DFT results

## InLiNbTe4Tl [I222, no. 23]
PBEsol results
remark: doubtful
one-third of the trace of the high-frequency dielectric tensor: 15.26
mean long-wavelength refractive index: 3.907

## AsBeCs2PRb2 [R3m, no. 160]
PBEsol results
remark: doubtful
one-third of the trace of the high-frequency dielectric tensor: 4.954
mean long-wavelength refractive index: 2.226

## Ca2S5W [C2, no. 5]
r2SCAN results
remark: doubtful
one-third of the trace of the high-frequency dielectric tensor: 5.938
mean long-wavelength refractive index: 2.437

## YGaF6 [Fm-3m]
PBEsol results
one-third of the trace of the high-frequency dielectric tensor: 2.072
mean long-wavelength refractive index: 1.439
ne − no: 0.000

## AgCd2InS4 [I-42m, no. 121]
HLE16 results
one-third of the trace of the high-frequency dielectric tensor: 4.529
mean long-wavelength refractive index: 2.128

## CsNaMg2SbAs [Imm2]
r2SCAN results
one-third of the trace of the high-frequency dielectric tensor: 6.457
mean long-wavelength refractive index: 2.541

## Rb2SSb2Te3 [P1, no. 1]
PBEsol results
remark: doubtful
one-third of the trace of the high-frequency dielectric tensor: 8.521
mean long-wavelength refractive index: 2.919

## GeMg2O4 [Fd-3m, no. 227]
r2SCAN results
one-third of the trace of the high-frequency dielectric tensor: 3.168
mean long-wavelength refractive index: 1.780
ne − no: 0.000
expt.: refractive index = 1.769 (powder, at 589 nm, grain immersion in white light)

## BaN4Sn2Sr [I-4, no. 82]
PBEsol+D3(BJ)-ATM results
remark: doubtful
one-third of the trace of the high-frequency dielectric tensor: 6.818
mean long-wavelength refractive index: 2.611

## In2S3 [C2/m, no. 12], +3% biaxial strain in the (001) plane
PBEsol results
remark: doubtful
one-third of the trace of the high-frequency dielectric tensor: 8.340
mean long-wavelength refractive index: 2.888
expt.: In2S3 (β, I41/amd): electronic permittivity = 6.5 (300 K, n-type); In2S3 (γ, P-3m1): refractive index = 3.06 (300 K, As-doped)

## BiSb3Ge2O10 [P1]
PBEsol results
one-third of the trace of the high-frequency dielectric tensor: 5.185
mean long-wavelength refractive index: 2.277

## HgSe6Zn5 [C222, no. 21]
PBEsol results
remark: doubtful
one-third of the trace of the high-frequency dielectric tensor: 8.398
direction-averaged lattice contribution to the thermal conductivity at 300 K: 3.833 W/(m K)
κl,avg (300 K, no isotope scattering): 3.899 W/(m K)
mean long-wavelength refractive index: 2.898

## LaNiBi [F-43m]
PBEsol results
remark: doubtful
one-third of the trace of the high-frequency dielectric tensor: 23.57
mean long-wavelength refractive index: 4.855

## AlCaGaS4 [Cmcm, no. 63]
r2SCAN results
one-third of the trace of the high-frequency dielectric tensor: 4.601
mean long-wavelength refractive index: 2.145

## Al3In2Sb5 [Imm2, no. 44]
PBEsol results
remark: doubtful
one-third of the trace of the high-frequency dielectric tensor: 13.92
direction-averaged lattice contribution to the thermal conductivity at 300 K: 11.96 W/(m K)
κl,avg (300 K, no isotope scattering): 12.02 W/(m K)
mean long-wavelength refractive index: 3.731

## Fr2Na3Br2Cl3 [Cm]
PBEsol results
one-third of the trace of the high-frequency dielectric tensor: 2.749
mean long-wavelength refractive index: 1.658